Calculated properties

formula	symmetry	case	theory	remark	result	expt.
WNbC	P3m1	-	DFT-PBEsol	-	N(E) within ~0.2 eV of EF 0.356 states/eV per atom; mean magnitude of the group velocity on the Fermi surface 6.349 10⁵ m/s; GH 159.4 GPa; E_Hill 402.3 GPa; elastic constant C11 517.9 GPa; elastic constant C12 136.3 GPa	-
B2 nickel monoaluminide	Pm-3m	-	DFT-PBEsol	-	unit-cell edge length a 2.862 Å; density 6.069 g/cm³; mean nearest-neighbour (NN) spacing 2.478 Å	a = 2.91 Å (β, ordered bcc), density = 5.9 g/cm³ (B2, approximate)
W	Im-3m	-	DFT-PBE	-	total DOS at the Fermi energy 0.445 states/eV per atom; mean magnitude of the group velocity on the Fermi surface 8.086 10⁵ m/s; GH 148.4 GPa; E_Hill 382.7 GPa; elastic constant C11 513.6 GPa; elastic constant C12 198.0 GPa	shear modulus = 160.6 GPa (bcc), Young's modulus = 407 GPa (wire), C11 = 523 GPa (bcc, single crystal, 298 K), C12 = 203 GPa (cubic, single crystal, 298 K)
rocksalt lithium hydride	-	-3.6% biaxial strain in the (111) plane	PBE+D2	-	V/N 7 Å³ per atom	unstrained LiH (Fm-3m): volume = 8.16 Å³/atom (diffraction)
Pd2CaAs2	I4/mmm	-	DFT-PBE	-	N(E) within ~0.2 eV of EF 0.384 states/eV per atom; orientationally averaged unscreened plasma frequency 4.828 eV; basal-plane Drude plasma energy ħω_p 4.236 eV; Drude plasma energy ħω_p along the c axis 5.834 eV; ⟨ρλ⟩ (orientational average) 14.59 10⁻¹⁶ Ω m²; basal-plane ρλ 18.16 10⁻¹⁶ Ω m²	-
Zn2SSe	P3m1	-	rSCAN	-	theoretical direct band gap 2.099 eV	-
Sn2Co2NbSc	R3m	-	DFT (LDA)	-	E_form -0.4 eV atom⁻¹	-
PbSi3C2Ge2	P3m1	-	PET-MAD-S 1.6 (machine-learned potential)	-	V/N 18 Å³ per atom	-
Fe3Sb	Pm-3m	-	SevenNet-l3i5 (machine-learned potential)	-	lowest q = 0 optical phonon frequency ν_opt (minus sign if imaginary) 61.05 cm⁻¹	-
MgSnCd2O4	P4mm	-	DFT-PBE	-	density 5.849 g/cm³; mean nearest-neighbour (NN) spacing 2.158 Å; unit-cell edge length a 4.013 Å; lattice parameter c 7.611 Å; ⟨d⟩ from the Mg site to its 4 NNs 2.008 Å	-
PbO	-	sheet, +6% uniaxial strain in its plane, at right angles to a shortest lattice vector	DFT (LDA)	-	total energy per atom referenced to zero strain -0.301 meV per atom; in-plane uniaxial stress (+ tensile, − compressive) 0.107 N/m	-
Ru2PtIrSi4	Pm	-	DFT-PBE	-	density 10.35 g/cm³; mean nearest-neighbour (NN) spacing 2.435 Å; unit-cell edge length a 5.680 Å; b lattice parameter 3.077 Å; lattice parameter c 6.438 Å; lattice angle β of the conventional cell 90.07 deg	-
AlBNAs	P-6m2	-	PBE+D4	without LO-TO splitting	highest Γ-point phonon frequency 957 cm⁻¹	-
BaMnO3 (barium manganite)	P63mc	+1.5% biaxial strain in the (0001) plane	PBEsol+U	-	largest local spin magnetic moment μ_spin 2.719 μ_B	unstrained BaMnO3 (hexagonal, P63/mmc): ordered moment = 3 μB (for Mn, 1.8 K)
LaKSTe	R3m	-	DFT-HSE06	-	theoretical direct band gap 2.983 eV	-
HgC2Se2	Pc	-	DFT-PBEsol	-	theoretical direct band gap 2.022 eV	-